LaTa7O19 [P-6c2] | DFT-r2SCAN | bulk modulus K: 201 GPa
ZnSiAsP [I212121] | DFT-r2SCAN | bulk modulus K: 85 GPa
Al6 Ga6 Mg1 Sm4 [Im-3m, cubic] | DFT-r2SCAN | bulk modulus K: 75 GPa
Y2GaSi [Amm2] | DFT-r2SCAN | bulk modulus K: 82 GPa
Ba4NiFeRe2O12 [R-3m] | DFT-r2SCAN | bulk modulus K: 151 GPa
Co1 Ni4 Ta2 [C2/m, monoclinic] | DFT-r2SCAN | bulk modulus K: 225 GPa
Be3 Pt1 Te4 [P4_2/mmc, tetragonal] | r²SCAN+rVV10 | bulk modulus K: 68 GPa
Mn2 N1 [P4_2/mnm, tetragonal] | DFT-r2SCAN | bulk modulus K: 124 GPa
Ag1 Cu1 O2 [C2/m, monoclinic] | r²SCAN+U | bulk modulus K: 68 GPa [observed: bulk modulus = 118.2 GPa (high-pressure X-ray powder diffraction to 36 GPa)]
As1 Os3 P5 Ru3 Ti6 [P31m, trigonal] | DFT-r2SCAN | bulk modulus K: 237 GPa
ordered K0.5Li0.5VSi2O6 [C2/m, monoclinic] | r²SCAN+U | bulk modulus K: 79 GPa
Li2PtAl3O6 [R-3m] | DFT-r2SCAN | bulk modulus K: 176 GPa